According to PBE+U, Ca4Ni2O7 (Cmce) has a net magnetization of 0.15 μB per atom.

At the DFT (PBEsol) level, BaTi2Sb2S (P4/mmm) shows a net magnetization of 0.28 μB per atom.

According to r²SCAN+rVV10, Sr₂HfRuO₆ (P4/mmm) has a net magnetization of 0.20 μB per atom.

According to r2SCAN meta-GGA, a 2D form of FeCl₃ (remark: not the ground state) has a net magnetization of 1.25 μB per atom.

At the AM05 level, AuMnSb (I4̄m2) (at the lattice parameters of CuMnSb) shows a net magnetization of 0.00 μB per atom.

At the DFT (PBEsol) level, Mn₂RuPtAs₂ (Pmn2₁) (at the lattice parameters of Mn₂RuPtP₂) shows a net magnetization of 1.00 μB per atom.

At the DFT (PBEsol) level, ilmenite-type MnGeO₃ (-2% axial strain in the [0001] direction) shows a net magnetization of 0.00 μB per atom.

At the DFT-LDA level, BaSrRuTiO₆ (I4̄m2) shows a net magnetization of 0.17 μB per atom.

At the optB86b-vdW level, PtNi₂ (Immm) (-3% axial strain in the [100] direction) shows a net magnetization of 0.54 μB per atom.

According to DFT (PBE), Mn2AlB2 MAB phase (Cmmm) (-2.4% uniaxial strain along [100]) has a net magnetization of 0.18 μB per atom.

At the DFT (PBE) level, Cs2MnCoI6 (P-3m1) shows a net magnetization of 0.20 μB per atom.

At the r2SCAN meta-GGA level, Pb₂TiRuO₆ (I4/m) (-0.8% axial strain in the [001] direction) shows a net magnetization of 0.20 μB per atom.

As measured, unstrained NiFe (alloy, Fm-3m) has a saturation moment per atom of 1.64 μB (magnetic induction). According to DFT (PBEsol), L10 NiFe (P4/mmm) (-0.5% biaxial strain in the (001) plane) has a net magnetization of 1.57 μB per atom.

At the WC level, Mg₂CuZnO₄ (R3m) shows a net magnetization of 0.12 μB per atom.

Measurements on unstrained NaFeO2 (R-3m) find a saturation moment per atom of 1.25 μB (in a saturating field, pulsed-field magnetization to 25 T). At the WC+U level, NaFeO₂ (C2/m) (biaxial ε_∥ = +0.5%, (100) plane) shows a net magnetization of 0.00 μB per atom.

At the PBE+U level, MnHfO3 (R-3) shows a net magnetization of 0.00 μB per atom.

At the r2SCAN meta-GGA level, CsCr₂P₂ (I4/mmm) shows a net magnetization of 1.09 μB per atom.

According to DFT (PBE), Re₂S₃Te (P3m1) (at the lattice parameters of W₂S₃Te) has a net magnetization of 0.07 μB per atom.

At the RPBE level, MnFePd₃Ni₃ (Amm2) (biaxial ε_∥ = +3%, (001) plane) shows a net magnetization of 1.23 μB per atom.

In experiments on Ru2FeSn (Fm-3m), the saturation moment per atom is 0.825 μB (Heusler, 77 K, in a field of 7 kOe). According to rev-vdW-DF2, L21 Ru₂FeSn has a net magnetization of 1.03 μB per atom.

At the DFT-LDA level, YCrO₃ (R3̄c) shows a net magnetization of 0.00 μB per atom.

According to PBE+U, Ba₂NiO₃F (P4/nmm) has a net magnetization of 0.14 μB per atom.

At the PBE+U level, Ba2FeIn2O6 (C2/m) shows a net magnetization of 0.34 μB per atom.

According to DFT (PBE), CoNiCu₂ (Imm2) has a net magnetization of 0.49 μB per atom.